First-principles data

vacancy-ordered double perovskite caesium hexachloroplumbate(IV)
functional: GGA-PBE
electron effective mass: 0.65 m_e

PtNi2 (I4/mmm)
functional: GGA-PBEsol
remark: without LO-TO splitting
highest zone-center phonon: 263 cm-1

clausthalite (lead(II) selenide)
functional: LDA
remark: without LO-TO splitting
highest zone-center phonon: 41 cm-1
measured: zone-centre TO phonon 44 cm⁻¹ (NaCl type, 77 K)

Al4P3As (Cm), [010] axis strained by -3.6%, remaining dimensions unchanged
functional: revPBE
remark: doubtful
electron effective mass: 0.32 m_e

PdNiGe2 (Pmn21), uniaxially strained by -0.5% along [001]
functional: MACE-MPA-0 (machine-learned potential)
energy relative to the unstrained cell: 0.095 meV/atom
uniaxial stress, positive in tension: -0.421 GPa

Na4Br3Cl (Pm-3m), pressurized to 2 GPa
functional: rev-vdW-DF2
volume: 23 Å³/atom

Li3Sb (Fm-3m), on the lattice of Li3Bi
functional: GW (G0W0@PBE)
calculated smallest direct gap: 2.577 eV
measured: Li3Sb (Fm-3m): smallest direct gap 3.1 eV (film, optical)

rutile ZnF2 (P42/mnm)
functional: GGA-PBEsol
electron effective mass: 0.42 m_e

Cd3ZnPbSeTe4 (C222), in the unit cell of Cd3ZnHgSeTe4
functional: r²SCAN
remark: doubtful
hole mass (harmonic mean over directions): 0.504 m_e

NbSiC2 (R3m), ordered, space group Pm, 50% unlike pairs
functional: PET-OMat-S (machine-learned potential)
energy relative to the R3m order: 1.175 meV/atom

lithium metatitanate (C2/c), -1.6% isotropic strain within the (001) plane
functional: CHGNet 0.3.0 (machine-learned potential)
energy relative to the unstrained cell: 2.675 meV/atom
mean in-plane stress, positive in tension: -3.120 GPa

normal spinel magnesium orthostannate
functional: rigid-ion Morse (force field)
remark: without LO-TO splitting
highest zone-center phonon: 829 cm-1

LaFe3Ni2Ga (P63/mmc)
functional: GGA-PBE
magnetic moment: 1.0 μB/atom

LiFeC2O6 (R32)
functional: GGA-PBEsol
magnetic moment: 0.5 μB/atom

Na2MnOF4 (Cmc21)
functional: PBE+U
magnetic moment: 0.4 μB/atom

4H-SiC (P63mc), -1.2% biaxial strain in the (0001) plane
functional: LDA
hole mass (harmonic mean over directions): 0.759 m_e
energy relative to the unstrained cell: 5.920 meV/atom
mean in-plane stress, positive in tension: -7.843 GPa
measured: unstrained SiC (4H, P63mc): hole mass 1 m_e (density-of-states)

Al3GaSb2As2 (Fmm2), +0.8% isotropic strain within the (001) plane
functional: MACE-MPA-0 (machine-learned potential)
energy relative to the unstrained cell: 0.767 meV/atom
mean in-plane stress, positive in tension: 0.577 GPa

CuRuSeTe (R3m)
functional: GGA-PBEsol
formation energy: 0.1 eV/atom

GaAl2As2P (Cm)
functional: r2SCAN+D3(BJ)
hole mass (harmonic mean over directions): 0.260 m_e

rock-salt HfN (Fm-3m)
functional: GGA-PBE
volume: 12 Å³/atom
measured: volume 11.53 Å³/atom (diffraction)

LiAg3Pd2H4 (Amm2)
functional: r²SCAN
volume: 11 Å³/atom

AuGaSeTe (P-3m1)
functional: PBE+D3(BJ)
formation energy: -0.1 eV/atom

NbWMo2Te8 (P-6m2)
functional: rVV10
lattice constant a: 3.631 Å
lattice constant c: 28.32 Å
density: 7.648 g/cm³
mean distance to the nearest neighbour: 2.785 Å

Ge3SSe2 (P-3m1)
functional: MACE-MPA-0 (machine-learned potential)
shear modulus (Hill average): 32.81 GPa
Young's modulus (Hill average): 84.07 GPa
elastic constant C11: 106.0 GPa
elastic constant C12: 34.74 GPa
elastic constant C13: 51.64 GPa
elastic constant C33: 88.31 GPa